First-principles data

We ran DFT-HSE06 on ordered Sn<sub>1.5</sub>Si<sub>1.5</sub>N<sub>4</sub> (Pm, No. 6) and found that its calculated E<sub>g</sub>^dir is 3.054 eV.

As measured, BaZrN2 (P4/nmm) has a smallest direct gap of 1.99 eV (298 K, diffuse reflectance). We ran DFT-HSE06 on BaZrN<sub>2</sub> (R-3m, No. 166) (remark: doubtful) and found that its calculated E<sub>g</sub>^dir is 0.778 eV.

When PBr2 (P-1) is calculated with GLLB-SC, the calculated E<sub>g</sub>^dir is 3.355 eV.

We ran DFT-HSE06 on Ba3In2As2P2 (Cm) (+0.75% biaxial strain in the (001) plane) and found that its calculated E<sub>g</sub>^dir is 1.065 eV, its E(ε) − E(0) is 0.559 meV per atom and its average in-plane stress (σ<sub>xx</sub> + σ<sub>yy</sub>)/2 (tensile > 0) is 0.499 GPa.

When CsNa<sub>2</sub>P (R-3m, No. 166) is calculated with DFT-HSE06, the calculated E<sub>g</sub>^dir is 0.815 eV and the harmonic mean of the directional hole effective masses is 0.420 m_e.

When Ba<sub>3</sub>Bi<sub>2</sub>P<sub>4</sub> (C2/c, No. 15) is calculated with DFT-HSE06, the calculated E<sub>g</sub>^dir is 1.302 eV.

When Ge<sub>2</sub>H<sub>2</sub>Cl<sub>4</sub> (P2<sub>1</sub>/c, No. 14) (lattice fixed to that of Si<sub>2</sub>H<sub>2</sub>Cl<sub>4</sub>) is calculated with HISS+SOC, the calculated E<sub>g</sub>^dir is 6.040 eV.

We ran LC-ωPBE on SrCd<sub>2</sub>Br<sub>6</sub> (C2/m, No. 12) and found that its calculated E<sub>g</sub>^dir is 9.102 eV.

When COTe (R3m, No. 160) (under an applied pressure of 0.5 GPa) is calculated with HSE06+D3, the calculated E<sub>g</sub>^dir is 3.960 eV and the harmonic mean of the directional hole effective masses is 1.458 m_e.

Experimentally, ZnMoO4 (wolframite, P2/c) has a band gap of 3.22 eV. When ZnMoO4 (I41/a) is calculated with DFT-r2SCAN, the calculated E<sub>g</sub>^dir is 2.203 eV.

We ran DFT-HSE06 on SrCuAs (I4<sub>1</sub>md, No. 109) (remark: doubtful) and found that its calculated E<sub>g</sub>^dir is 0.923 eV.

We ran DFT-HSE06 on MgIn<sub>2</sub>ZrN<sub>4</sub> (Pmm2, No. 25) and found that its calculated E<sub>g</sub>^dir is 1.786 eV.

When In<sub>2</sub>C<sub>3</sub>N<sub>6</sub> (C2/m, No. 12) is calculated with DFT (LDA), the calculated E<sub>g</sub>^dir is 1.316 eV.

When ordered ScAgTe<sub>1.75</sub>Se<sub>0.25</sub> (R3m, No. 160) is calculated with r2SCANh, the calculated E<sub>g</sub>^dir is 1.243 eV.

We ran DFT-r2SCAN on Li<sub>2</sub>Ti<sub>7</sub>Nb<sub>6</sub>O<sub>30</sub> (P3, No. 143) (uniaxial strain ε = -4.5% along [1-100]) and found that its calculated E<sub>g</sub>^dir is 2.928 eV.

When BaNiO3 (P63mc) (+1.5% biaxial strain in the (0001) plane) is calculated with DFT-HSE06, the calculated E<sub>g</sub>^dir is 3.160 eV.